Computed values

compound; symmetry; case; functional; result; experiment
Mn2Al2Si; P-3m1; -; r2SCAN; V/N 14 A^3/atom; -
InAlP₂; P4̄m2, no. 115; ε_[001] = +1%, uniaxial; GW (G₀W₀@PBE); calculated energy band gap 2.2 eV; Al0.5In0.5P (alloy, F-43m): smallest direct gap = 2.69 eV (film, 5 K)
Cr₃Al₄; I4/mmm, no. 139; (001) plane strained biaxially by -0.8%; SCAN; net spin moment 0.3 μ_B/atom; -
LiICl₂; P6₃/mmc, no. 194; at 2 GPa; PBEsol; "hole conductivity effective mass (directional harmonic mean) 0.730 m_e; optical transition energy (median) 5.601 eV"; -
NbZr₂Ru₄Ge₂Si₂; Immm, no. 71; -; HSE06; V/N 16 A^3/atom; -
Ba₂ScBiHf₂O₉; Cmmm, no. 65; -; optB88-vdW; electron effective mass 0.66 m_e; -
SrCd6Zn4; P-6m2; -; MACE-MPA-0 (machine-learned potential); "modulus of rigidity (Hill average) 14.10 GPa; VRH-averaged elastic modulus E 38.06 GPa; elastic constant C11 58.72 GPa; elastic constant C12 35.00 GPa; elastic constant C13 32.05 GPa; elastic constant C33 63.79 GPa"; -
In₃AlAs₂Sb₂; P4̄m2, no. 115; lattice fixed to that of In₃AlP₂Sb₂; evGW0@r2SCAN; calculated direct gap Eg,dir 0.979 eV; -